First-principles data

(111)-oriented Tb4MgNi surface (F-43m), spin-restricted by r2SCAN meta-GGA → surface energy 1.0 J/m2
ErAu3 (Pmmn) by r2SCAN meta-GGA → bulk modulus 121 GPa
Cd(NH3)4C2O4 (P-1) by r2SCAN+rVV10 → density 2.21 g/cm³, energy above competing phases 33 meV/atom, cohesive energy 3.95 eV/atom
alpha-BaZn2As2 (Pnma) by an optimally tuned hybrid with spin-orbit coupling → computed band gap 0.7 eV [expt.: BaZn2As2 (tetragonal ThCr2Si2-type (beta), I4/mmm): band gap = 0.23 eV (ceramic, four-probe dc conductivity)]
(121)-oriented CuPd7S8 surface (P-4), slab: large by r2SCAN meta-GGA → adsorption energy of H by r2SCAN -0.44 eV
HgSi2O4 (P-3m1) by HSE06 hybrid DFT → computed band gap 0.3 eV
Ga2TiIr3O12 (Cmmm) by r2SCAN meta-GGA → bulk modulus 242 GPa
Th5Pd2Au (I4/mcm) by r2SCAN meta-GGA → shear modulus 16 GPa, Young's modulus 46 GPa
(10-13)-oriented MnRu3 surface (P63/mmc) by r2SCAN meta-GGA → surface energy 2.7 J/m2
Sr15Ti16SnO48 (I4mm) by r2SCAN meta-GGA → volume 12 Å³/atom
SrCaCdF6 (Imm2) by HSE06 hybrid DFT → computed least direct gap 7.17 eV, computed band gap with spin-orbit coupling 7.07 eV
TaMo2O6 (P42/mnm) by r2SCAN meta-GGA → largest atomic moment 1.00 μB, magnetisation 0.00 T, size of the spin polarisation at Fermi level 0.00 %, lead of parallel spins over the best other order -86 meV per magnetic atom